First-principles data

GaInAsP (space group Pmm2) by GW (G0W0@PBE) → calculated energy band gap 0.8 eV
SiO2 (space group Pna2_1), +1.2% uniaxial strain along [001] by DFT-HSE06 → calculated E_g^dir 7.458 eV [experiment: unstrained SiO2 (P42/mnm): optical gap = 8.75 eV (single crystal, 290 K, optical absorption threshold)]
OsZrSr2O6 (space group P4/mmm) by DFT-PBEsol → formation energy per atom -2.6 eV per atom
LiCsH4SO5 (space group Cm), +1.5% biaxial strain in the (001) plane by DFT-PBE → elastic strain energy 0.550 meV per atom, average in-plane stress (tensile positive) 0.693 GPa